We ran GGA-PBEsol on tantalum digermanide (TaGe2) in I4/mmm, No. 139 and found that its volume is 15.9 Å³ per atom. When TaGe2 (P6222) is measured, the volume is 15.79 Å³/atom (diffraction). We ran PET-OMAD-S (machine-learned potential) on B2NP in P3m1, No. 156 (16 GPa) and found that its volume is 8.1 Å³ per atom. When Pt4NiPd3Si4 in I-42m is calculated with HSE12, the volume is 13.9 Å³ per atom. We ran r²SCAN+rVV10 on MnPdNi10 in C2/m, No. 12 and found that its volume is 11.1 Å³ per atom. We ran r²SCAN on GeSi5 in C2/m and found that its volume is 20.5 Å³ per atom. We ran r²SCAN on SrTiPd2Al in I-4m2, No. 119 and found that its volume is 20.5 Å³ per atom. When NiSnF6 in R-3, No. 148 (uniaxial strain ∥ [0001]: -3%) is calculated with vdW-DF-C09 (remark: doubtful: it relaxed to a cell whose proportions differ from the given one's by over 8%), the volume is 11.9 Å³ per atom. Measurements on unstrained NiSnF6 (R-3) find a volume of 13.18 Å³/atom (diffraction). We ran rVV10 on Pb3Sn3Se2S4 in P1, No. 1 and found that its volume is 28.4 Å³ per atom. When TaRhCo in P63/mmc, No. 194 (+3% equibiaxial strain in (0001)) is calculated with HSE06, the volume is 14.0 Å³ per atom. We ran vdW-DF-cx on tetragonal LaVO4 in I41/amd and found that its volume is 15.2 Å³ per atom. As measured, LaVO4 (P21/c) has a volume of 13.91 Å³/atom (diffraction). We ran GGA-PBEsol on In5PBi2Sb2 in C2/m, No. 12 and found that its volume is 27.0 Å³ per atom. When Cd3In2GaP3Se3 in Cm, No. 8 is calculated with HISS+SOC, the volume is 25.6 Å³ per atom. When Li2InAlS2Se2 in P1 is calculated with MACE-MPA-0 (machine-learned potential), the volume is 23.4 Å³ per atom. We ran SevenNet-0 (machine-learned potential) on Sr4SnGeO8 in C2/m, No. 12 and found that its volume is 14.4 Å³ per atom. We ran SevenNet-0 (machine-learned potential) on GaAl3P2Sb2 in R3m, No. 160 and found that its volume is 25.1 Å³ per atom. We ran r²SCAN on VCrNi8 in P4/m, No. 83 (-2.4% equibiaxial strain in (001)) and found that its volume is 10.4 Å³ per atom. We ran GGA-PBEsol on CsAcTeSe in R3m, No. 160 and found that its volume is 40.8 Å³ per atom. We ran LDA on indium metal (In) in R-3m, No. 166 and found that its volume is 30.3 Å³ per atom. Experiment gives In (I4/mmm) a volume of 26.02 Å³/atom (diffraction). When V2TiReS8 in Pmm2, No. 25 is calculated with rVV10, the volume is 18.2 Å³ per atom. We ran OFR2 on InGa2N2As in P3m1 (at 10 GPa) and found that its volume is 15.0 Å³ per atom. We ran r²SCAN on Ti6Nb3NiPd2 in Cmmm, No. 65 and found that its volume is 16.0 Å³ per atom. When BeZnCdTe3 in Cc is calculated with LDA, the volume is 26.8 Å³ per atom. We ran EAM (force field) on TaPt5 in C2/m, No. 12 and found that its volume is 15.5 Å³ per atom. When Ca2LaNbO6 in R3 (at 8 GPa) is calculated with CHGNet 0.3.0 (machine-learned potential), the volume is 13.8 Å³ per atom.